Calculated properties

Formula, Space group, Case, Functional, Remark, Result, experiment
(11-20)-oriented trigonal Al4PAsSb2 surface, P3m1, 4.1 Å film, HISS, -, ionisation energy 6.1 eV, -
Y5Ru2O12, C2/m, "Rh substituting for Ru, 1 in 4", HSE06, -, calculated largest eigenvalue gap in the neighborhood of the Fermi level 1.655 eV; calculated HOMO-LUMO energy gap ΔEHL 1.655 eV; total magnetic moment per cell 9 μB; maximum local spin moment 1.779 μB, -
tetragonal Al2MoO6 (aluminum molybdenum oxide), P4_2/mnm, "(001) slab, 17.1 Å film", WC, -, calculated band gap 1.0 eV, -
rhombohedral SiSbTe3, R-3, -, HSE06+D3, -, calculated smallest valence-to-conduction band gap at the same k-point 1.019 eV, "band gap = 0.6 eV (powder, optical absorption edge)"
tetragonal Mg2HfZn3 intermetallic, P4/mmm, -, r²SCAN, -, volume 17 Å^3/atom, -
orthorhombic Mg2PdO4 (magnesium palladium oxide), Imma, "Be dopant on a Mg site (Be_Mg) (6-fold site), 1 in 16", r²SCAN, -, calculated largest eigenvalue gap in the neighborhood of the Fermi level 1.114 eV; calculated HOMO-LUMO energy gap ΔEHL 1.114 eV, -
UO2F2, -, "Se substituting for F in a sheet, 1 in 14", BEEF-vdW, doubtful: the result may have an error that comes from the set-up or the analysis, ionisation energy 8.2 eV, -
orthorhombic SrS3 (strontium sulfide), Aea2, "(100) slab, 6.7 Å film", optB88-vdW, -, surface formation energy 0.5 J/m^2, -
chalcopyrite CuBS2, -, "Ta dopant on a Cu site (Ta_Cu), 1 in 8", GGA-PBEsol, -, substitution energy 3.4 eV, -
rhombohedral Mn2SSe2, R-3m, -, LDA, -, volume 16 Å^3/atom, -
monoclinic Nb2VC2 (niobium vanadium carbide), C2/m, "(001) slab, 22.1 Å film", r²SCAN, -, workfunction 3.2 eV, -
tetragonal GaSb (gallium antimonide), P4_2/mnm, "(001) slab, 8.7 Å film", GGA-PBEsol, -, ionisation energy 4.8 eV, GaSb (F-43m): ionisation energy = 4.91 eV
Si2CN4, Pc, -, HSE06, -, a 7.359 Å; lattice constant b 5.481 Å; unit-cell edge length c 4.854 Å, -
monoclinic FrVTe2 (francium vanadium telluride), C2/c, "(001) slab, 11.3 Å film", HISS, -, net magnetic moment μ 0.5 μ_B/atom, -
rhombohedral TaNbC2 (tantalum niobium carbide), R3m, "(11-20) slab, 7.7 Å film", r²SCAN+SOC, doubtful: it includes the strain energy of another functional's geometry, surface formation energy 3.5 J/m^2, -
tetragonal Mg2HfPd9 intermetallic, P4/mmm, "neutral antisite Pd on the Mg sublattice (Pd_Mg), 48-atom cell, from the pure elements", HSE06, doubtful: it includes the strain energy of another functional's geometry, ΔEf 1.8 eV, -
tetragonal Mg4SnSb (magnesium tin antimonide), P4/mmm, "(101) slab, 11.8 Å film", HSE06, -, calculated band gap 0.0 eV, -
monoclinic YBa2B2O6Cl, P2_1/m, "Sr dopant on an Y site (Sr_Y), 1 in 4", mBEEF, doubtful: it includes the strain energy of another functional's geometry, substitution energy 4.4 eV, -
Ba2PdAg3Bi4, P-4m2, -, GGA-PBEsol, -, density of states within about 0.4 eV of the Fermi energy 0.412 states/eV per atom, -
tetragonal HfTiNi8 intermetallic, P4/m, -, GGA-PBEsol, -, B0 206 GPa, -
rhombohedral Ni2InTaO6 (nickel indium tantalum oxide), R3, "S dopant on an O site (S_O) (site 1 of 2), 1 in 24", r²SCAN+rVV10, -, total magnetic moment per cell 0.000 μB; maximum local spin moment 1.650 μB, -
tetragonal BiSrSe2F, P4/nmm, "2D sheet, 1 layer", rVV10, -, ionisation energy 5.5 eV, -
hexagonal Ti4SiC2S, P-6m2, -, PET-OMAD-S (machine-learned potential), -, polycrystalline shear modulus in the Voigt-Reuss-Hill approximation 121.9 GPa; aggregate Young's modulus Y (VRH) 295.7 GPa; second-order elastic constant C11 297.8 GPa; second-order elastic constant C12 93.45 GPa; second-order elastic constant C13 109.9 GPa; second-order elastic constant C33 326.6 GPa, -
RbLaTl2Br6, R3, "Se substituting for Br (2-fold site), 16.7% Se", GGA-PBEsol, -, total magnetic moment per cell 0.962 μB; maximum local spin moment 0.245 μB, -